DFT results

| Crystal | Symmetry | System | expt. | Theory | Remark | Result |
|---|---|---|---|---|---|---|
| trigonal Li2 N1 Ni1 | P-3m1, No. 164 | - | - | DFT-PBEsol | - | ρ_el-ph (T = 300 K, lowest-resistivity direction) 1.53 μΩ-cm; resistivity anisotropy ρ_max/ρ_min 18.74; electrical resistivity of a square nanowire 8 nm wide at 300 K 3.6 μΩ-cm |
| hexagonal F2 O1 Sm2 Te1 | P6₃/m, No. 176 | - | - | DFT-r2SCAN | 4f moments left out | magnetic moment 0.00 μB per atom |
| rhombohedral F3 Ge1 Rb1 | R3m, No. 160 | - | - | DFT-HSE06 | - | theoretical energy band gap 5.33 eV |
| rhombohedral F6 Li1 Nb1 | R-3, No. 148 | - | - | DFT-HSE06 | - | theoretical minimum direct band gap 7.66 eV |
| tetragonal Cu1 Th2 | I4/mcm, No. 140 | - | - | DFT-PBE | - | magnetic moment 0.00 μB per atom |
| rhombohedral B2 Ba1 O6 Si1 | R-3, No. 148 | - | - | DFT-HSE06 | - | theoretical energy band gap 6.70 eV |
| CaTiN2 | P4/nmm | - | - | r2SCAN+rVV10 | - | formation energy from the elements -1.70 eV atom⁻¹ |
| Ga2B3N3Te2 | P3 | - | - | HSE06+D3 | - | volume per atom 19.3 Å³ per atom |
| hexagonal Ir1 Li4 Pt3 | P-6m2, No. 187 | - | - | DFT-r2SCAN | - | magnetic moment 0.00 μB per atom |
| tetragonal Al1 Ge1 Na4 | P4/nmm, No. 129 | - | - | DFT-PBEsol | - | formation energy from the elements -0.09 eV atom⁻¹ |
| tetragonal Au1 Cl2 Rb1 | I4/mcm, No. 140 | - | - | r2SCAN+rVV10 | - | theoretical energy band gap 3.13 eV |
| orthorhombic Cd1 In1 Sn1 Y1 | Pmmm, No. 47 | - | - | DFT-r2SCAN | - | volume per atom 24.4 Å³ per atom |
| hexagonal Cl1 Li1 | P6₃/mmc, No. 194 | - | Cl1 Li1 (NaCl structure, Fm-3m): cohesive energy = 3.56 eV per atom; Cl1 Li1 (rock salt, Fm-3m): density = 2.068 g/cm³ (295 K, X-ray density) | DFT-r2SCAN | - | calculated density 2.11 g/cm³; ΔE vs. competing phases 9 meV per atom; cohesive energy (E_coh) 3.50 eV atom⁻¹ |
| orthorhombic Co3 Cu1 O4 | Cmce, No. 64 | - | - | r2SCAN+U | - | net magnetization 0.00 T; energy by which FM order is favored over the best competing order -54.6 meV per magnetic atom |
| LiYRh3Ir | R3m | - | - | DFT-r2SCAN | - | formation energy from the elements -0.47 eV atom⁻¹ |
| Sc2B3H | R-3m | - | - | phonons alone in PBEsol, at 300 K | - | electronic mean free path ℓ at T = 300 K 10.9 nm |
| monoclinic As1 Na3 O2 S2 | Cm, No. 8 | - | - | r2SCAN+rVV10 | - | volume per atom 18.8 Å³ per atom |
| monoclinic Ga3 Pd7 | C2/m, No. 12 | - | - | DFT-r2SCAN | - | calculated density 10.82 g/cm³; ΔE vs. competing phases 44 meV per atom; cohesive energy (E_coh) 4.27 eV atom⁻¹; N(E_F) 0.31 per eV per atom |
| rhombohedral Fe1 La2 Li1 O6 | R-3, No. 148 | - | - | DFT-r2SCAN | - | electron density-of-states effective mass 3.24 m₀; smallest principal value of the conduction-band effective mass tensor 2.56 m₀; electron effective mass in the heaviest direction 3.41 m₀; splitting between the lowest and next conduction bands at the conduction band minimum 0.35 eV; hole density-of-states effective mass 4.57 m₀; hole effective mass in the lightest direction 1.45 m₀ |
| rhombohedral F1 O1 Sc1 | R-3m, No. 166 | - | F1 O1 Sc1 (P21/c): volume = 11.46 Å³/atom (diffraction) | DFT-r2SCAN | - | volume per atom 10.8 Å³ per atom |
| tetragonal Ba4 Nb10 O25 | I-4, No. 82 | - | - | DFT-r2SCAN | - | lowest of the three principal plasma energies 1.30 eV; solar absorptance α_s (flat surface) 76 %; visible light transmission (VLT) at 200 nm film thickness 8 %; intermediate principal plasma energy normalized to the largest 0.60; R(555 nm) 12 %; −ε′/ε″ (555 nm) 0.00 |
| tetragonal In2 Li16 S7 | I4/mmm, No. 139 | - | - | DFT-r2SCAN | - | calculated density 2.30 g/cm³; ΔE vs. competing phases 42 meV per atom; cohesive energy (E_coh) 3.32 eV atom⁻¹; N(E_F) 0.07 per eV per atom |
| orthorhombic B1 Mo1 Ni2 | Pnma, No. 62 | - | - | DFT-r2SCAN | - | modulus of rigidity (G) 109.3 GPa; E-modulus 291 GPa |
| rhombohedral H2 In3 Ti9 | R-3m, No. 166 | - | - | DFT-r2SCAN | - | magnetic moment 0.04 μB per atom |
| RaAcPt2 | P21/m | - | - | DFT-r2SCAN | - | formation energy from the elements -1.00 eV atom⁻¹ |
| trigonal Cd1 Nb2 O6 | P-3, No. 147 | - | - | DFT-HSE06 | - | formation energy from the elements -2.42 eV atom⁻¹ |
| triclinic Br2 Nb1 Se2 | P-1, No. 2 | - | - | an independent-particle absorption spectrum (r2SCAN, shifted to HSE06's gap) | by direct transitions alone, 0.14 eV above the indirect gap | absorption onset (α = 1 μm⁻¹) 1.84 eV |
| rhombohedral Ho4 O9 Ra3 | R-3c, No. 167 | nonmagnetic calculation | - | DFT-r2SCAN | - | volume per atom 17.2 Å³ per atom |
| Pd2CuH3 | Immm | - | - | DFT-r2SCAN | - | magnetic moment 0.00 μB per atom |
| tetragonal Pd2 Si2 Y1 | I4/mmm, No. 139 | wavelength: 800, thickness: 10 | - | DFT-PBEsol | - | lowest of the three principal plasma energies 4.63 eV; intermediate principal plasma energy normalized to the largest 0.69; R(800 nm) 65 %; −ε′/ε″ (800 nm) 0.64; L* value 76; a* value -1 |
| orthorhombic Cs1 F2 N3 P2 | Fdd2, No. 43 | temperature: 300 | - | Boltzmann equation in PET-MAD, on a structure that the potential relaxed and DFT didn't | - | average κ_L at 300 K (MLIP, BTE) 2.34 W/m·K; MLIP-BTE lattice thermal conductivity κ_L in the best-conducting direction at 300 K 2.87 W/m·K; smallest eigenvalue of κ_lat (ML potential, phonon BTE, T = 300 K) 1.84 W/m·K; max-to-min anisotropy ratio of the phonon thermal conductivity at 300 K from BTE calculations with a machine-learned force field 1.56; directionally averaged lattice thermal conductivity κ_L of the isotopically pure crystal at 300 K from the phonon BTE with an ML potential 2.34 W/m·K; phonon ⟨Γ/ω⟩ at 300 K (MLIP, BTE) 2.0 % |
| rhombohedral H2 Li1 Rh1 | R-3m, No. 166 | - | - | DFT-r2SCAN | - | volume per atom 8.1 Å³ per atom |